Q: What does WC give for CuAl2-type iron distannide (-2.4% (001) biaxial strain)?
A: The mean atomic volume is 17.6 Å^3/atom.
As measured, unstrained FeSn2 (I4/mcm) has a volume of 18.92 Å³/atom (295 K, diffraction).

Task: estimate the HSE06+D3(BJ) result for C6H10INO2 (P-1) (at 8 GPa).
Answer: mean atomic volume 7.5 Å^3/atom
Experimentally, C6H10INO2 (P-1) at ambient pressure has a volume of 10.57 Å³/atom (293 K, diffraction).

Task: estimate the r2SCAN result for HfTi$_2$V$_2$N$_5$ (R3m).
Answer: mean atomic volume 9.6 Å^3/atom

Q: What does rev-vdW-DF2 give for B$_2$Cl$_3$I$_3$ (P$\bar{6}$) (under 0.5 GPa)?
A: The mean atomic volume is 32.5 Å^3/atom.

Task: estimate the TM result for MoRh$_2$ (I4/mmm).
Answer: mean atomic volume 14.3 Å^3/atom

Task: estimate the r2SCAN result for Mg2GeSiN4 (I-42m).
Answer: mean atomic volume 11.0 Å^3/atom

Q: What does PET-OMAD-S (machine-learned potential) give for Pb$_5$S$_2$SeTe$_2$ (I4mm) (under 4 GPa)?
A: The mean atomic volume is 27.5 Å^3/atom.

Task: estimate the PBEsol result for Ta2Mo4C3 (C2/m) (C2/m order with 50% unlike pairs).
Answer: mean atomic volume 12.7 Å^3/atom

Q: What does HSE06 give for RuAu$_7$ (I4/mmm)?
A: The mean atomic volume is 17.4 Å^3/atom.

Q: What does r2SCAN give for AuSi$_4$Sb$_2$ (C2/m) (-1% (001) biaxial strain)?
A: The mean atomic volume is 21.4 Å^3/atom.

Task: estimate the r2SCAN result for chromium gallium carbide MAX phase (-3% (0001) biaxial strain).
Answer: mean atomic volume 10.5 Å^3/atom

Task: estimate the PET-OMat-S (machine-learned potential) result for NaGaAs (C2/m).
Answer: mean atomic volume 24.0 Å^3/atom

Q: What does PBEsol give for Cs$_2$RbKCd$_4$P$_4$ (C2/m) (-1% (010) biaxial strain)?
A: The mean atomic volume is 29.5 Å^3/atom.

Task: estimate the PBEsol result for Ba$_3$Sr$_3$Pb$_2$SbGe$_3$ (C2) (-1% (010) biaxial strain).
Answer: mean atomic volume 33.0 Å^3/atom

Task: estimate the PBEsol result for Ba2ZnO3 (Immm) (+1% uniaxial strain along [100]).
Answer: mean atomic volume 17.2 Å^3/atom
In experiments on unstrained Ba2ZnO3 (C2/c), the volume is 17.36 Å³/atom (diffraction).

Q: What does MACE-MPA-0 (machine-learned potential) give for KSrSb (P6$_3$/mmc)?
A: The mean atomic volume is 35.1 Å^3/atom.